Computed values

Compound; Symmetry; Case; Method; Remark; Result; measured
BaMg2Pt; Cmcm; -; r2SCAN+rVV10; -; volume 26 Å³/atom; -
Sm3CF5; R3m, no. 160; -; r²SCAN; -; volume 14 Å³/atom; -
PdAu5Cd; Cm, no. 8; (112) face; r²SCAN; on the second side of (112), nearest to Pd; "barrier to splitting adsorbed H2 in r2SCAN 0.37 eV; energy of H2's fragments side by side in r2SCAN -0.06 eV"; -
half-Heusler LuPdSb; -; -; HSE; -; calculated band gap 0.4 eV; -
NpO3F; Cm, no. 8; -; r2SCAN+rVV10; -; volume 14 Å³/atom; -
KCdAs; P4/nmm; -; r²SCAN; -; "density 4.54 g/cm³; energy above competing phases -102 meV/atom; cohesive energy 2.16 eV/atom"; -
CaAcSi2; Pmmn, no. 59; -; r²SCAN; the magnetic order is undecided; "largest atomic moment 0.15 μB; magnetisation 0.06 T; size of the spin polarisation at Fermi level 13 %"; -
orthorhombic perovskite calcium zirconate; -; -; r2SCAN+rVV10; -; energy of formation -3.7 eV/atom; formation enthalpy -1766.9 kJ/mol (perovskite, 298.15 K)
Pt3Ag/Co/Rh(111) at 200 °C; -; -; RPBE harmonic vibrations; -; M-CO stretch of atop CO 435 cm⁻¹; -
K2CuP; Cmcm, no. 63; -; r2SCAN+rVV10; -; "density 2.83 g/cm³; energy above competing phases -30 meV/atom; cohesive energy 2.82 eV/atom"; -
Mg4ZnO5; I4/m; -; DD-RSH-CAM with spin-orbit coupling; -; calculated band gap 7.2 eV; -
NaReN2; R3m, no. 160; -; r²SCAN; -; "shear modulus 123 GPa; Young's modulus 305 GPa"; -
CuPt-ordered Ga2AsP; -; (11-20) face; HSE06, with the vacuum from r2SCAN+rVV10; -; "ionisation energy by HSE06 5.42 eV; electron affinity by HSE06 3.67 eV"; -
Sr6YSc(BO3)6; R-3, no. 148; -; NEVPT2; -; "energy of Cr³⁺'s ⁴T2 band 2.06 eV; energy of Cr³⁺'s ⁴T1(F) band 3.07 eV"; -
Ti2WAl2C4; R-3m, no. 166; -; r²SCAN; -; volume 11 Å³/atom; -
B2 LuIr; -; -; r²SCAN; -; volume 19 Å³/atom; volume 18.46 Å³/atom (diffraction)
CaLa3H11; Pm-3m, no. 221; -; r²SCAN; -; net moment 0.0 μB/atom; -
BaLuInTe4; Pmc21, no. 26; -; r2SCAN+rVV10; -; "density 6.62 g/cm³; cohesive energy 4.08 eV/atom"; -
Al2O3: α-Al2O3 with 1 C, 1 Mg and 2 H added, and 2 Al removed, in charge state +2, structure 8ee894; -; -; PBEsol; -; energy from the start -8.42 eV; -
Si: silicon with 2 Sb added and 1 Si removed, in charge state +1, structure 6db6e7; -; -; PBEsol; -; energy from the start 0.02 eV; -
CoAlO3; R-3, no. 148; -; r²SCAN; -; net moment 0.0 μB/atom; -
Zr3Cu2As2Te2; R-3m, no. 166; -; GGA-PBEsol; -; net moment 0.0 μB/atom; -
Ba2Bi2O5; Pmn21; -; r2SCAN+rVV10; -; "density 8.06 g/cm³; cohesive energy 4.73 eV/atom; states at Fermi level 0.007 per eV per atom"; -
zirconium monochloride (ZrCl); P-3m1, no. 164; -; optB86b-vdW; -; "density 4.79 g/cm³; energy above competing phases 50 meV/atom; states at Fermi level 0.70 per eV per atom"; -